Calculated properties

With DFT (r2SCAN), we obtain for ZB GaAs an average volume per atom of 22.7 A^3/atom. Experiment gives GaAs (F-43m) a volume of 22.59 Å³/atom (diffraction).
With DFT (LDA), we obtain for RuCrN2 (space group P3m1) (on the lattice of RuWN2) a density of states N(E) averaged over approximately E<sub>F</sub> ± 0.2 eV of 0.768 states/eV per atom, a near-E<sub>F</sub> spin polarization of -3.74 % and a maximum spin magnetic moment on a single atom of 0.709 μ_B.
Calculations on rhombohedral Sn<sub>3</sub>PO<sub>4</sub>F<sub>3</sub> (space group R3) (-0.5% biaxial strain in the (0001) plane) with DFT (LDA) yield a calculated band gap of 3.64 eV. In the lab, Sn3PO4F3 (R3) shows an optical gap of 4.31 eV (at room temperature, by diffuse reflectance, on a powder).
With PET-OMAD-S (machine-learned potential), we obtain for trigonal AlSbO<sub>4</sub> (space group P3<sub>1</sub>21) (+1.5% biaxial strain in the (0001) plane) a strain energy per atom of 0.849 meV per atom and a mean in-plane stress σ<sub>∥</sub> (positive = tensile) of 0.568 GPa.
With MACE-MPA-0 (machine-learned potential), we obtain for tetragonal CSi<sub>9</sub> (space group I-4m2) (remark: without LO-TO splitting) a highest Γ-point phonon frequency of 535 cm-1.
With rev-vdW-DF2, we obtain for Sn2Ga2Te5 (space group P-3m1) a ΔE<sub>f</sub> of -0.21 eV atom⁻¹.
With DFT (PBE), we obtain for tetragonal Ta<sub>3</sub>NbRu<sub>4</sub> (space group I4/mmm) (at 12 GPa) a volumetric change of -4.405 %.
Calculations on tetragonal Sn<sub>3</sub>C<sub>2</sub>Ge (space group I-4m2) with DFT (PBE) yield a calculated band gap of 0.00 eV.
With DFT (PBE), we obtain for tetragonal VWN<sub>2</sub>Se<sub>2</sub> (space group P4/mmm) (+1.5% biaxial strain in the (001) plane) (remark: doubtful: the average over energy may be far from the value at the Fermi level itself, and can even change the other way) a density of states N(E) averaged over approximately E<sub>F</sub> ± 0.2 eV of 0.593 states/eV per atom and a near-E<sub>F</sub> spin polarization of 18.34 %.
Calculations on trigonal In<sub>3</sub>GaSe<sub>3</sub>S (space group P3m1) (at 4 GPa) with r2SCAN+rVV10 (remark: without LO-TO splitting) yield a highest Γ-point phonon frequency of 301 cm-1.
Calculations on CoPdSi2 (space group P21) (+2% biaxial strain in the (001) plane, other dimensions held) with SevenNet-0 (machine-learned potential) yield a strain energy per atom of 10.94 meV per atom and a mean in-plane stress σ<sub>∥</sub> (positive = tensile) of 6.426 GPa.
Calculations on tetragonal AgBiCrMoO<sub>8</sub> (space group I-4) (-3% biaxial strain in the (110) plane, other dimensions held) with DFT (PBE) yield an average distance from each atom to its closest neighbor of 1.835 Å, a minimum first-shell distance around Ag of 2.424 Å and a maximum distance from Ag to its first-shell neighbors of 2.548 Å.